Simulation summary

Cu2MgSiTeSe3 [Cm] | the RPA on the bulk modulus (on r²SCAN's orbitals) | bulk modulus K calculated within the RPA 60 GPa
SnMnAs₂ [I4̄2d] | HSE | computed Eg (direct) 1.54 eV | computed band-gap energy (incl. SOC) 1.49 eV
RbNaRuO4 [Pnna] | HSE | computed Eg 2.33 eV
Fe₂LiGe [Pmmn] | r²SCAN | ΔHf -0.06 eV per atom
chalcopyrite InCuSe₂ | r²SCAN+rVV10 | shear modulus G 23 GPa | Young's modulus 61 GPa [experimental value: shear modulus = 21.81 GPa (polycrystal, 295 K, from pulse-echo speeds of sound), Young's modulus = 58.94 GPa (polycrystal, 295 K, from pulse-echo speeds of sound)]
CuAg₂PO₄ [P1̄] | r²SCAN+rVV10 | mean atomic volume 12.4 Å^3/atom
VLaS₄ [P1] | r²SCAN+rVV10 | density 4.01 g/cm³ | E_compound − E_competing phases 63 meV/atom | E_coh 5.14 eV per atom | DOS at the Fermi level 0.09 per eV per atom
Ti₇MgO₁₂ [C2/c] | r²SCAN | density 4.32 g/cm³ | E_compound − E_competing phases 44 meV/atom | E_coh 6.57 eV per atom | DOS at the Fermi level 0.46 per eV per atom
V₂O₅ [Cc], (112̄) face | r²SCAN | surface formation energy 0.32 J/m²
NiScAs [F4̄3m] | r²SCAN | bulk elastic modulus 127 GPa
Sr7Cu4Tc6O21 [C2/m] | r²SCAN+U | mean atomic volume 12.8 Å^3/atom
MnTa [Pm3̄m] | r²SCAN | mean atomic volume 14.1 Å^3/atom